Calculated properties

[DFT (PBE)] C3Ta4 [R3m]: density of states within about 0.2 eV of the Fermi level = 0.234 states/eV per atom
[DFT (PBE)] Al3N8V3 [R-3m] (remark: doubtful): electron effective mass = 0.94 m_e
[GLLB-SC] MoWSSe3 [P3m1]: hole mass (harmonic mean over directions) = 0.914 m_e
[revTPSS] RbLaCuO3 [Imm2], at 8 GPa: calculated band gap = 0.00 eV
[DFT (LDA)] ordered Ge1.5Si1.5N4 [Pm], -0.75% biaxial strain in the (001) plane: calculated smallest direct gap = 3.750 eV
[DFT (PBEsol)] Ag3Eu [Fm-3m]: magnetic moment = 1.73 μB/atom
[DFT (LDA)] AuAgIn [P63/mmc]: density of states within about 0.2 eV of the Fermi level = 0.231 states/eV per atom
[CHGNet 0.3.0 (machine-learned potential)] FeCoAgPb [F-43m]: volume = 16.8 Å³/atom
[PET-MAD-S 1.6 (machine-learned potential)] L12 yttrium trialuminide [Pm-3m]: bulk modulus = 69 GPa
[HSE06@PBE] N4SiZr2 [I-42d]: calculated band gap = 2.60 eV
[DFT (r2SCAN)] AlC3Ta4 MAX phase, -1.2% biaxial strain in the (0001) plane: density of states within about 0.4 eV of the Fermi level = 0.296 states/eV per atom, energy relative to the unstrained cell = 6.128 meV/atom, mean in-plane stress, positive in tension = -6.335 GPa
[DFT (PBE)] ordered In0.5Al0.5N [P3m1], on the lattice of GaAlN2: hole mass (harmonic mean over directions) = 0.590 m_e
[SevenNet-l3i5 (machine-learned potential)] HfZr3Se8 [Pmmm]: volume = 23.6 Å³/atom
[rSCAN] ordered Ga1.5Al0.5O3 [Cm], +3% shear strain between [100] and [010]: calculated band gap = 3.03 eV [experimental value: Ga1.5Al0.5O3 (alloy, monoclinic beta, C2/m): band gap = 5.15 eV (film, XPS energy loss onset)]
[rev-vdW-DF2] Al3B5N8 [C2], +1.5% biaxial strain in the (100) plane: lattice constant a = 11.08 Å, lattice constant b = 4.732 Å, lattice constant c = 5.555 Å, density = 2.889 g/cm³, mean distance to the nearest neighbour = 1.552 Å, shortest distance from B to its first shell of neighbours = 1.457 Å
[DFT (r2SCAN)] B5N6Sc [P-62m]: calculated band gap = 2.86 eV
[DFT (r2SCAN)] B1 strontium selenide, at 4 GPa: calculated smallest direct gap = 3.085 eV [experimental value: SrSe (NaCl type, Fm-3m) at ambient pressure: smallest direct gap = 4.47 eV (single crystal, 2 K, direct gap at X point)]
[DFT (r2SCAN)] IrNiSi2 [Pmn2_1], +0.75% shear strain between [100] and [001]: mean distance to the nearest neighbour = 2.350 Å, shortest distance from Ir to its first shell of neighbours = 2.345 Å, longest distance from Ir to its first shell of neighbours = 2.907 Å
[PBE+D3(BJ)] 1T'-TaTe2 [C2/m], +1% uniaxial strain along [100]: longest distance from Ta to its first shell of neighbours = 2.893 Å, mean transverse strain = -0.206 %
[DFT (r2SCAN)] Al4CuRu [P4/mmm]: formation energy = -0.32 eV/atom
[PET-OMat-S (machine-learned potential)] Al3As2Ga3N3P [P31m], -2.4% biaxial strain in the (0001) plane: energy relative to the unstrained cell = 9.775 meV/atom, mean in-plane stress, positive in tension = -3.938 GPa
[hybrid DFT (HSE06)] zinc-blende copper(I) chloride [F-43m], +2% uniaxial strain along [001], other dimensions held: calculated band gap = 2.41 eV [experimental value: unstrained CuCl (F-43m): band gap = 3.4 eV (0 K)]
[DFT (PBE)] C2SbV, two-dimensional (2D) nanosheet, +2.4% biaxial strain in its plane (remark: doubtful): ionization potential = 5.68 eV
[PET-OMAD-S+D3(BJ) (machine-learned potential)] GeO6Si2 [C222], +3% uniaxial strain along [001]: volume = 14.6 Å³/atom
[DFT (LDA)] CoGeNi3Si3 [Pm], +2.4% biaxial strain in the (001) plane: longest distance from Si to its first shell of neighbours = 2.788 Å, strain normal to the (001) plane = -2.362 %
[DFT (LDA)] ordered CuCl0.5I0.5 [R-3m]: formation energy = -0.25 eV/atom
[WC] MnS (manganese sulfide) [R-3m], +1.6% uniaxial strain along [0001]: largest spin moment on one atom = 4.112 μB, energy relative to the unstrained cell = 1.277 meV/atom, uniaxial stress, positive in tension = 1.575 GPa [experimental value: unstrained MnS (α, Fm-3m): ordered moment = 5 μB (for Mn, 4.2 K)]
[DFT (PBE)] ordered CuIn0.5Ga0.5O2 [Pnnm], +2% biaxial strain in the (100) plane: lattice constant a = 5.456 Å, lattice constant b = 11.84 Å, lattice constant c = 3.250 Å, density = 5.945 g/cm³, mean distance to the nearest neighbour = 1.942 Å, shortest distance from Cu to its first shell of neighbours = 1.887 Å
[vdW-DF-cx] Ag5Au4In3 [P3m1]: calculated band gap = 0.00 eV
[PET-MAD-S 1.6 (machine-learned potential)] AsGaIn2Sb2 [Pm]: volume = 30.7 Å³/atom
[DFT (PBE)] IrPt3Si4 [Pm], +3% shear strain between [001] and [010]: density of states within about 0.2 eV of the Fermi level = 0.247 states/eV per atom, energy relative to the unstrained cell = 4.355 meV/atom, shear stress = 3.062 GPa
[GFN1-xTB (tight binding)] Co2Ni2Si7W [R3m], +0.5% biaxial strain in the (0001) plane (remark: doubtful: it relaxed to a cell whose proportions differ from the given one's by over 8%): energy relative to the unstrained cell = 0.452 meV/atom, mean in-plane stress, positive in tension = 0.830 GPa